{"formula": "B2PN", "sg": "P-4m2, No. 115", "xc": "r2SCAN meta-GGA", "formation energy [eV/atom]": -0.36}
{"formula": "ordered Bi2Se2.5S0.5", "sg": "Pm, No. 6", "xc": "PBE+D3(BJ)", "formation energy [eV/atom]": -0.41}
{"formula": "α-titanium nitride iodide", "case": "freestanding sheet, layer number N = 1", "xc": "PET-MAD-S 1.6+D3(BJ) (machine-learned potential)", "formation energy [eV/atom]": -1.47}
{"formula": "Pt3HfSe4Te4", "sg": "P3m1, No. 156", "xc": "rev-vdW-DF2", "formation energy [eV/atom]": -0.47}
{"formula": "PbSiGe2", "sg": "Cm, No. 8", "xc": "BLYP", "remark": "doubtful: it includes the strain energy of another functional's geometry", "formation energy [eV/atom]": 0.24}
{"formula": "aluminum niobate (AlNbO4)", "sg": "Cmmm, No. 65", "xc": "DFT (PBE)", "formation energy [eV/atom]": -2.75}
{"formula": "AuAl", "sg": "Pnma", "xc": "DFT-LDA", "remark": "doubtful: it includes the strain energy of another functional's geometry", "formation energy [eV/atom]": -0.46, "experimental value": "AuAl (phase not stated): formation enthalpy = -77.4 kJ/mol (assumed ordered)"}
{"formula": "SnIn3Cu2Au2", "sg": "P3m1, No. 156", "xc": "MACE-MPA-0 (machine-learned potential)", "formation energy [eV/atom]": -0.12}
{"formula": "Mn2ZnAl", "sg": "P4/mmm", "xc": "DFT (PBE)", "formation energy [eV/atom]": -0.11}
{"formula": "AlCo2Nb", "sg": "P4/mmm, No. 123", "xc": "DFT (PBE)", "formation energy [eV/atom]": -0.36}
{"formula": "Si5C", "sg": "I-4m2, No. 119", "xc": "PET-MAD-S 1.6 (machine-learned potential)", "formation energy [eV/atom]": 0.23}
{"formula": "aluminum nitride (AlN)", "xc": "PET-OMat-S+D3(BJ) (machine-learned potential)", "formation energy [eV/atom]": -1.56, "experimental value": "formation enthalpy = -318.6 kJ/mol (hexagonal)"}
{"formula": "ordered Sn0.5Ge0.5S1.5Se0.5", "sg": "C2/m, No. 12", "xc": "DFT-LDA", "formation energy [eV/atom]": -0.36}
{"formula": "LiFe6Si2Ge2", "sg": "R3m", "xc": "PW91", "remark": "doubtful: it includes the strain energy of another functional's geometry", "formation energy [eV/atom]": -0.25}
{"formula": "BiSbTe3", "sg": "P2/m, No. 10", "xc": "r²SCAN+D4", "remark": "doubtful: it includes the strain energy of another functional's geometry", "formation energy [eV/atom]": -0.19}
{"formula": "InBP2", "sg": "R3m", "xc": "DFT (PBEsol)", "remark": "doubtful: it includes the strain energy of another functional's geometry", "formation energy [eV/atom]": 0.14}
{"formula": "Ge2TeSe", "sg": "Pmc21", "xc": "MACE-MPA-0 (machine-learned potential)", "remark": "doubtful: it includes the strain energy of another functional's geometry", "formation energy [eV/atom]": -0.14}
{"formula": "HfZrNbTe6", "sg": "Cm", "case": "sheet, 1 layer", "xc": "DFT (PBE)", "remark": "doubtful: it includes the strain energy of another functional's geometry", "formation energy [eV/atom]": -0.68}
{"formula": "MnCrP2S6", "sg": "C2, No. 5", "case": "freestanding sheet, layer number N = 1", "xc": "rev-vdW-DF2", "formation energy [eV/atom]": -0.41}
{"formula": "GaTe", "sg": "I4/mcm", "xc": "PET-MAD-S 1.6 (machine-learned potential)", "formation energy [eV/atom]": -0.26, "experimental value": "GaTe (C2/m): formation enthalpy = -78 kJ/mol (298 K, calorimetry)"}
{"formula": "SnP2S6", "sg": "R3", "case": "sheet, 1 layer", "xc": "optB88-vdW", "remark": "doubtful: it includes the strain energy of another functional's geometry", "formation energy [eV/atom]": -0.34}
{"formula": "TaK3O8", "sg": "I-42m, No. 121", "xc": "DFT (PBEsol)", "formation energy [eV/atom]": -1.52}
{"formula": "PtGa", "sg": "P213", "xc": "MACE-MPA-0 (machine-learned potential)", "formation energy [eV/atom]": -0.66, "experimental value": "formation enthalpy = -114.6 kJ/mol (298 K, direct synthesis calorimetry)"}
{"formula": "Pt3PdGe2Si2", "sg": "Cc, No. 9", "xc": "PET-OMAD-S (machine-learned potential)", "formation energy [eV/atom]": -0.62}
{"formula": "HfZr2N3", "sg": "P-3m1", "xc": "PET-OMat-S (machine-learned potential)", "formation energy [eV/atom]": -1.82}
{"formula": "Ni5Co3Ge5Si3", "sg": "Pm, No. 6", "xc": "DFT (PBEsol)", "remark": "doubtful: it includes the strain energy of another functional's geometry", "formation energy [eV/atom]": -0.37}
{"formula": "Hg2P3Cl", "sg": "C2/c, No. 15", "xc": "DFT (PBE)", "remark": "doubtful: it includes the strain energy of another functional's geometry", "formation energy [eV/atom]": -0.19}
{"formula": "Al2PSb", "sg": "R3m", "xc": "DFT (PBEsol)", "formation energy [eV/atom]": -0.26}
{"formula": "InGa2AlO6", "sg": "R3", "xc": "vdW-DF-cx", "remark": "doubtful: it includes the strain energy of another functional's geometry", "formation energy [eV/atom]": -2.16}
{"formula": "gallium phosphide (GaP)", "xc": "DFT (PBEsol)", "formation energy [eV/atom]": -0.38, "experimental value": "formation enthalpy = -24.4 kcal/mol (sphalerite, 298 K, dissociation pressure)"}
{"formula": "titanium tetrachloride (TiCl4)", "sg": "P2/c, No. 13", "xc": "PBE+D2", "remark": "doubtful: it includes the strain energy of another functional's geometry", "formation energy [eV/atom]": -1.67}
{"formula": "C54 titanium disilicide", "sg": "Fddd, No. 70", "xc": "optB86b-vdW", "remark": "doubtful: it includes the strain energy of another functional's geometry", "formation energy [eV/atom]": -0.55, "experimental value": "formation enthalpy = -42.9 kcal/mol (orthorhombic)"}